Simulation summary

Crystal  Symmetry  System  measured  Theory  Remark  Result
In2Cu2BiSb  P-4m2  at 2 GPa  -  r2SCAN  -  mean atomic volume 22 Å³ per atom
anatase TiO2  I4_1/amd  uniaxial [100] strain of -1.5%  -  PBEsol  doubtful: two programs disagree under PBEsol  optical reflectance for 589 nm light 21.93 %; k at 193 nm 0.907
Mn3HgSe3Te  P3m1  magnetic ordering: ferromagnetic  -  PBEsol+U  -  magnetic moment per atom 1.9 μB/atom
CdGeIn2O5  P3m1  -  -  r2SCAN+rVV10  -  E_f -1.4 eV per atom
InPt2U  Fm-3m  -  -  MACE-MPA-0 (machine-learned potential)  not the ground state  E_f -0.6 eV per atom
PtHf2Ge  P2_1/m  (001) in-plane biaxial strain of +1.5%  -  r2SCAN  -  mean atomic volume 19 Å³ per atom
Co10TiTa  Pmmm  -  -  SevenNet-0 (machine-learned potential)  without LO-TO splitting  maximum zone-center phonon frequency (no LO-TO splitting) 246 cm-1
MnAl6  Cmcm  -  -  r2SCAN+rVV10  -  density of states within about 0.4 eV of the Fermi energy 0.311 states/eV per atom
Rh5HfY4  P4/mmm  uniaxial [001] strain of +1.5%  -  r2SCAN  -  density of states within about 0.2 eV of the Fermi energy 0.454 states/eV per atom; uniaxial stress σ (positive in tension) 2.603 GPa
InSrPbSbO6  F-43m  with the lattice vectors of PbSrBiSbO6  -  HSE06  -  conduction-band effective mass 0.22 mₑ
Be2Cd3Se4Te  R3m  -  -  HSE06  -  calculated min. direct gap 0.923 eV
Mo6Ti7  R-3m  -  -  RPA@r2SCAN  -  E_f 0.0 eV per atom
FeKF6  R-3  -  -  HSE06  -  calculated VBM–CBM gap 3.6 eV
PdV2Se6  C2/m  -  -  optPBE-vdW  -  density of states within about 0.2 eV of the Fermi energy 0.687 states/eV per atom
rutile VO2  -  uniaxial [110] strain of +1.2%  unstrained VO2 (P42/mnm): volume 9.77 Å³/atom (diffraction)  PBEsol  -  mean atomic volume 10 Å³ per atom
GaCu2Pt2  R-3m  -  -  HSE06  -  calculated VBM–CBM gap 0.0 eV
VLi3SSe3  R3m  -  -  r2SCAN  -  modulus of rigidity (Hill average) 5.31 GPa; isotropic Young's modulus in the Voigt–Reuss–Hill (VRH) scheme 13.72 GPa; elastic tensor component C11 17.08 GPa; elastic tensor component C12 5.49 GPa; elastic tensor component C13 9.52 GPa
Co3Sc4  R-3m  -  -  r2SCAN  -  density of states within about 0.2 eV of the Fermi energy 0.607 states/eV per atom; modulus of rigidity (Hill average) 39.58 GPa; isotropic Young's modulus in the Voigt–Reuss–Hill (VRH) scheme 104.9 GPa; elastic tensor component C11 154.0 GPa; elastic tensor component C12 71.20 GPa; elastic tensor component C13 81.34 GPa
InAuNi2  Fm-3m  -  -  r2SCAN  -  lattice parameter along the a axis 6.128 Å; theoretical density 12.39 g/cm^3; mean NN distance 2.654 Å
C6HBr2N3O6  C2  -  volume 14.61 Å³/atom (296 K, diffraction)  r2SCAN+D3(BJ)  -  mean atomic volume 14 Å³ per atom
NiFe13  Amm2  -  -  PBEsol  doubtful  magnetic moment per atom 0.1 μB/atom
TaSnTiS6  P3m1  uniaxial [11-20] strain of +0.5%  -  r2SCAN+D3(BJ)  -  lattice parameter along the a axis 3.482 Å; cell length c 17.54 Å; theoretical density 4.851 g/cm^3; mean NN distance 2.480 Å; d_min(Ti–first shell) 2.432 Å; largest Ti–ligand distance in the first coordination shell 2.441 Å
C10H8BrN3O2  P2_1/m  (001) in-plane biaxial strain of -2%  -  TPSSh  -  calculated min. direct gap 3.106 eV
LiZnFeO3  C2  -  -  r2SCAN  -  E_f -1.8 eV per atom
Bi3Mg4Rb  P4/mmm  -  -  PET-OMAD-S+D3(BJ) (machine-learned potential)  -  bulk modulus B0 28 GPa
beta-TeO2  Pbca  at 4 GPa  TeO2 (Pbca) at ambient pressure: optical gap 3.7 eV (optical absorption)  DD-r2SCANH  doubtful: the step to a band edge, which was taken from another method's bands, may not hold here  calculated VBM–CBM gap 3.7 eV
CsBrCl2  P63/mmc  +2% biaxial strain in the (0001) plane  -  HSE06  -  calculated VBM–CBM gap 4.0 eV
Al2CrNb3C2  P3m1  -  -  r2SCAN  -  density of states within about 0.2 eV of the Fermi energy 0.387 states/eV per atom
Ti4Zr3HfGe4  Amm2  (010) in-plane biaxial strain of -3.6%  -  r2SCAN  -  largest Hf–ligand distance in the first coordination shell 2.831 Å; strain component in the direction normal to (010) 2.346 %
MoTaC2  P-6m2  -  -  r2SCAN  -  Debye temperature (elastic) 603.7 K
C7H8Cl2O4  C2  external pressure of 2 GPa  C7H8Cl2O4 (C2): a = 14.253, b = 8.979, c = 9.711 Å (single crystal, 100 K, single-crystal X-ray diffraction, on the paper's own axes)  HSE06+D3  -  lattice parameter along the a axis 13.77 Å; b-axis lattice constant 8.611 Å; cell length c 9.396 Å; theoretical density 1.792 g/cm^3; mean NN distance 1.215 Å; d_min(Cl–first shell) 1.741 Å
InCdPdPt  Pmmm  -  -  PBEsol  -  density of states within about 0.2 eV of the Fermi energy 0.396 states/eV per atom